Q: What does DFT (PBEsol) give for Au3InSn4 [P-3m1, no. 164] ((11-20) in-plane biaxial strain of -0.75%)?
A: The lattice parameter along the a axis is 4.362 Å, the c-axis lattice parameter is 23.11 Å, the mass density is 10.21 g/cc, the average nearest-neighbor distance is 2.826 Å, the shortest Sn–neighbor distance in the first coordination shell is 2.787 Å and the largest Sn–ligand distance in the first coordination shell is 3.530 Å.

Experimentally, Li (Fm-3m) has a = 4.404 Å (fcc, 78 K) and a density of 0.5445 g/cm³ (ccp, 78 K).
Task: estimate the DFT (PBE) result for face-centered cubic Li.
Answer: lattice parameter along the a axis 4.325 Å, mass density 0.570 g/cc and average nearest-neighbor distance 3.058 Å

Task: estimate the DFT (PBEsol) result for Mn2ReCSn [P4/mmm] (+0.5% biaxial strain in the (001) plane).
Answer: lattice parameter along the a axis 3.919 Å, c-axis lattice parameter 4.072 Å, mass density 11.33 g/cc, average nearest-neighbor distance 2.137 Å, shortest Mn–neighbor distance in the first coordination shell 1.960 Å and largest Mn–ligand distance in the first coordination shell 1.960 Å

Task: estimate the DFT (PBE) result for MgZn3O4 [R-3m].
Answer: lattice parameter along the a axis 3.051 Å, c-axis lattice parameter 29.82 Å, mass density 5.894 g/cc and average nearest-neighbor distance 2.149 Å

Task: estimate the rev-vdW-DF2 result for NbWS4 [P-6m2, no. 187] ((0001) in-plane biaxial strain of +0.8%).
Answer: lattice parameter along the a axis 3.269 Å, c-axis lattice parameter 12.20 Å, mass density 5.953 g/cc, average nearest-neighbor distance 2.451 Å, shortest W–neighbor distance in the first coordination shell 2.437 Å and largest W–ligand distance in the first coordination shell 2.437 Å

Task: estimate the DFT (PBE) result for Pb2HfTiO6 [P4mm] (at 20 GPa).
Answer: lattice parameter along the a axis 3.919 Å, c-axis lattice parameter 7.956 Å, mass density 10.01 g/cc, average nearest-neighbor distance 2.054 Å, shortest Hf–neighbor distance in the first coordination shell 1.961 Å and largest Hf–ligand distance in the first coordination shell 1.987 Å

Q: What does DFT (PBE) give for Y6Co2Ga [Immm]?
A: The lattice parameter along the a axis is 9.294 Å, the unit-cell parameter b is 9.596 Å and the c-axis lattice parameter is 9.849 Å.

Task: estimate the DFT-LDA result for MgCd2Zn3O6 [P3m1] (-1% biaxial strain in the (0001) plane).
Answer: lattice parameter along the a axis 3.239 Å, c-axis lattice parameter 16.41 Å, mass density 6.028 g/cc, average nearest-neighbor distance 1.959 Å, largest O–ligand distance in the first coordination shell 2.156 Å and strain perpendicular to the (0001) plane 0.959 %

Measurements on LiMgN (Pnma) find a = 7.159, b = 3.507, c = 5.014 Å (powder, on the paper's own axes). Measurements on LiMgN (antifluorite type) find a density of 2.41 g/cm³.
Task: estimate the DFT (PBEsol) result for orthorhombic LiMgN.
Answer: lattice parameter along the a axis 7.150 Å, unit-cell parameter b 3.480 Å, c-axis lattice parameter 4.990 Å, mass density 2.421 g/cc and average nearest-neighbor distance 2.102 Å

Task: estimate the DFT (PBEsol) result for Be4ReGa [F-43m] (+2% uniaxial strain along [111]).
Answer: lattice parameter along the a axis 6.179 Å, mass density 8.226 g/cc, average nearest-neighbor distance 2.259 Å, shortest Re–neighbor distance in the first coordination shell 2.531 Å, largest Re–ligand distance in the first coordination shell 2.680 Å and ⟨ε_⊥⟩ -0.799 %

In experiments on HfCo2 (Fd-3m), a = 6.898 Å (diffraction).
Q: What does DFT (PBE) give for C15 HfCo2 [Fd-3m] (no spin)?
A: The lattice parameter along the a axis is 6.850 Å, the mass density is 12.25 g/cc and the average nearest-neighbor distance is 2.561 Å.

Task: estimate the PBE+U result for Sr2NiSn2O7 [P-42_1m, no. 113].
Answer: lattice parameter along the a axis 8.367 Å and c-axis lattice parameter 5.759 Å